Calculated properties

[PBE] Ti3W3Al2C4 [P3m1]: theoretical density = 8.951 g/cc, mean nearest-neighbour distance = 2.233 Å, unit cell dimension a = 3.018 Å, unit-cell parameter c = 18.75 Å, average distance from the W site to its 3 nearest neighbors = 2.124 Å
[PBEsol] Cs2AgAlF6 [Fm-3m]: theoretical density = 5.292 g/cc, mean nearest-neighbour distance = 2.149 Å, unit cell dimension a = 8.645 Å, average distance from the Al site to its 6 nearest neighbors = 1.837 Å; vs observed: a = 8.729 Å (cubic elpasolite, high-pressure form)
[PBE] akimotoite (magnesium metasilicate): theoretical density = 3.675 g/cc, mean nearest-neighbour distance = 1.830 Å, unit cell dimension a = 4.784 Å, unit-cell parameter c = 13.73 Å, minimum pair distance r_min around Mg sites = 2.012 Å; vs observed: density 3.8 g/cm³ (ilmenite, 298 K), a = 4.744, c = 13.566 Å (akimotoite, 298 K)
[PBE] LuAuSn [F-43m], +0.8% uniaxial strain along [001]: theoretical density = 11.07 g/cc, mean nearest-neighbour distance = 2.881 Å, d_min(Sn–first shell) = 2.881 Å, d_max from Sn to its first coordination shell = 2.881 Å, average strain perpendicular to the loading direction = -0.256 %
[PBEsol] GeZrO3 [Pm-3m]: theoretical density = 5.152 g/cc, mean nearest-neighbour distance = 2.213 Å, unit cell dimension a = 4.087 Å, average distance from the Ge site to its 12 nearest neighbors = 2.890 Å
[r²SCAN] titanium dioxide [P3_221]: theoretical density = 2.235 g/cc, mean nearest-neighbour distance = 1.812 Å, unit cell dimension a = 5.720 Å, unit-cell parameter c = 6.284 Å, minimum pair distance r_min around Ti sites = 1.812 Å; vs observed: TiO2 (rutile, P42/mnm): density 4.25 g/cm³
[PBE] GaC6 [P6/mmm]: theoretical density = 2.322 g/cc, mean nearest-neighbour distance = 1.722 Å, unit cell dimension a = 4.270 Å, unit-cell parameter c = 6.422 Å, average distance from the Ga site to its 18 nearest neighbors = 3.765 Å
[PBE] CuBS2 [R3m]: theoretical density = 3.877 g/cc, mean nearest-neighbour distance = 1.978 Å, unit cell dimension a = 3.419 Å, unit-cell parameter c = 17.57 Å, average distance from the Cu site to its 4 nearest neighbors = 2.230 Å
[PBE+D3(BJ)] TaW2MoSe8 [P3m1]: theoretical density = 8.744 g/cc, mean nearest-neighbour distance = 2.549 Å, unit cell dimension a = 3.317 Å, unit-cell parameter c = 25.43 Å, average distance from the Ta site to its 6 nearest neighbors = 2.574 Å
[PBEsol] Ge2HfTiO6 [P4/mmm]: theoretical density = 6.269 g/cc, mean nearest-neighbour distance = 2.093 Å, unit cell dimension a = 3.973 Å, unit-cell parameter c = 7.847 Å, average distance from the Ge site to its 12 nearest neighbors = 2.799 Å
[PBE] tausonite (strontium titanate), -0.8% biaxial strain in the (001) plane: theoretical density = 5.032 g/cc, mean nearest-neighbour distance = 2.122 Å, d_min(O–first shell) = 1.955 Å, d_max from O to its first coordination shell = 1.981 Å, out-of-plane strain normal to (001) = 0.514 %; vs observed: unstrained SrTiO3 (isometric, Pm-3m): density 5.13 g/cm³ (single crystal)
[PBE+D3(BJ)] berndtite (tin disulfide) [P-3m1]: theoretical density = 4.495 g/cc, mean nearest-neighbour distance = 2.582 Å, unit cell dimension a = 3.667 Å, unit-cell parameter c = 5.800 Å, average distance from the Sn site to its 6 nearest neighbors = 2.582 Å; vs observed: density 4.5 g/cm³ (288 to 298 K), a = 3.645 Å (CdI2 type (C6))
[r²SCAN] Al4N2PAs [I-42m]: theoretical density = 3.309 g/cc, mean nearest-neighbour distance = 2.075 Å, unit cell dimension a = 4.964 Å, unit-cell parameter c = 9.852 Å, average distance from the Al site to its 4 nearest neighbors = 2.157 Å
[PBEsol] TiVSi4 [Amm2]: theoretical density = 4.391 g/cc, mean nearest-neighbour distance = 2.468 Å, unit cell dimension a = 3.550 Å, b lattice parameter = 3.456 Å, unit-cell parameter c = 13.02 Å, average distance from the V site to its 10 nearest neighbors = 2.584 Å
[rVV10] WSn2S6 [P-3m1]: theoretical density = 5.167 g/cc, mean nearest-neighbour distance = 2.558 Å, unit cell dimension a = 3.603 Å, unit-cell parameter c = 17.54 Å, average distance from the W site to its 6 nearest neighbors = 2.504 Å
[PBE+D3(BJ)] VTi2S2Se4 [C2/m]: theoretical density = 5.104 g/cc, mean nearest-neighbour distance = 2.431 Å, unit cell dimension a = 17.60 Å, b lattice parameter = 3.366 Å, unit-cell parameter c = 5.783 Å, angle between the a and c axes of the conventional cell = 90.34 deg
[PBEsol] Zr2Ga6C [Fm-3m]: theoretical density = 7.062 g/cc, mean nearest-neighbour distance = 2.326 Å, unit cell dimension a = 8.322 Å, average distance from the Zr site to its 12 nearest neighbors = 2.943 Å
[PBE] SnZn6SeTe6 [Cm]: theoretical density = 5.603 g/cc, mean nearest-neighbour distance = 2.672 Å, unit cell dimension a = 7.553 Å, b lattice parameter = 4.233 Å, unit-cell parameter c = 25.16 Å, angle between the a and c axes of the conventional cell = 92.76 deg
[PBEsol] Na2Li2OSe [R3m]: theoretical density = 2.592 g/cc, mean nearest-neighbour distance = 2.298 Å, unit cell dimension a = 4.228 Å, unit-cell parameter c = 19.23 Å, average distance from the Se site to its 8 nearest neighbors = 2.682 Å
[PBEsol] NbMo2CrN4 [P-6m2]: theoretical density = 8.546 g/cc, mean nearest-neighbour distance = 2.121 Å, unit cell dimension a = 2.819 Å, unit-cell parameter c = 11.09 Å, average distance from the Nb site to its 6 nearest neighbors = 2.172 Å
[PBEsol] Sn2TiBiO6 [Fm-3m]: theoretical density = 7.104 g/cc, mean nearest-neighbour distance = 2.153 Å, unit cell dimension a = 8.202 Å, average distance from the Sn site to its 12 nearest neighbors = 2.902 Å
[PBEsol] aluminum tantalate [P-4m2]: theoretical density = 7.721 g/cc, mean nearest-neighbour distance = 1.907 Å, unit cell dimension a = 3.382 Å, unit-cell parameter c = 5.113 Å, average distance from the Al site to its 4 nearest neighbors = 1.908 Å; vs observed: AlTaO4 (alumotantite, Pbcn): density 7.47 g/cm³
[PBEsol] L12 Ni3Pd [Pm-3m]: theoretical density = 10.17 g/cc, mean nearest-neighbour distance = 2.536 Å, unit cell dimension a = 3.586 Å, average distance from the Ni site to its 12 nearest neighbors = 2.536 Å
[rev-vdW-DF2] GaTe [R3m]: theoretical density = 5.342 g/cc, mean nearest-neighbour distance = 2.572 Å, unit cell dimension a = 4.108 Å, unit-cell parameter c = 25.18 Å, minimum pair distance r_min around Ga sites = 2.450 Å; vs observed: GaTe (monoclinic, C2/m): density 5.44 g/cm³
[PBEsol] SrNi2As2 [I4/mmm]: theoretical density = 6.853 g/cc, mean nearest-neighbour distance = 2.527 Å, unit cell dimension a = 4.117 Å, unit-cell parameter c = 10.15 Å, average distance from the Ni site to its 4 nearest neighbors = 2.351 Å; vs observed: a = 4.137, c = 10.188 Å (ThCr2Si2-type tetragonal, single crystal, 124 K, single-crystal x-ray diffraction)
[PBEsol] 2H-copper aluminum oxide [P6_3/mmc]: theoretical density = 5.136 g/cc, mean nearest-neighbour distance = 1.867 Å, unit cell dimension a = 2.848 Å, unit-cell parameter c = 11.28 Å, average distance from the Al site to its 6 nearest neighbors = 1.907 Å; vs observed: a = 2.858, c = 11.293 Å (diffraction); CuAlO2 (delafossite, R-3m): density 5.06 g/cm³
[PBE] Ga2B3N3As2 [Cm]: theoretical density = 5.357 g/cc, mean nearest-neighbour distance = 1.749 Å, unit cell dimension a = 10.03 Å, b lattice parameter = 3.223 Å, unit-cell parameter c = 7.747 Å, angle between the a and c axes of the conventional cell = 115.8 deg
[PBEsol] dihafnium silicide [I4/mcm]: theoretical density = 11.75 g/cc, mean nearest-neighbour distance = 2.705 Å, unit cell dimension a = 6.504 Å, unit-cell parameter c = 5.147 Å, average distance from the Hf site to its 15 nearest neighbors = 3.145 Å; vs observed: density 11.7 g/cm³ (C16, X-ray density), a = 6.553, c = 5.186 Å (polycrystal, X-ray powder diffraction)
[PBEsol] PbZn4Se5 [R3m]: theoretical density = 5.755 g/cc, mean nearest-neighbour distance = 2.488 Å, unit cell dimension a = 4.029 Å, unit-cell parameter c = 53.19 Å, average distance from the Pb site to its 4 nearest neighbors = 2.912 Å
[PBE] Pb2CdS3 [P-3m1]: theoretical density = 6.972 g/cc, mean nearest-neighbour distance = 2.898 Å, unit cell dimension a = 4.116 Å, unit-cell parameter c = 20.23 Å, average distance from the Cd site to its 6 nearest neighbors = 2.801 Å
[PBEsol] LuTaS4 [P-4m2]: theoretical density = 6.759 g/cc, mean nearest-neighbour distance = 2.514 Å, unit cell dimension a = 4.305 Å, unit-cell parameter c = 6.417 Å, mean first-shell distance at the S site = 2.817 Å
[r²SCAN] AuIn4 [Ccce]: theoretical density = 8.740 g/cc, mean nearest-neighbour distance = 2.860 Å, unit cell dimension a = 6.429 Å, b lattice parameter = 12.07 Å, unit-cell parameter c = 6.427 Å, average distance from the In site to its 4 nearest neighbors = 2.976 Å